DFT results

formula	symmetry	case	method	calculated energy gap [eV]	experimental value
sulvanite Cu3VS4	P-43m	on the r2SCAN structure	HSE06	2.04	band gap = 1.3 eV (infrared absorption edge)
P2S6Zn2	#12	at the r2SCAN+rVV10 geometry	QSGW with the vertex	3.66	optical gap = 3.4 eV
kyawthuite (BiO4Sb)	#15	-	HSE06+D3	4.48	-
AlS8V4	#216	-	r2SCAN0	2.72	-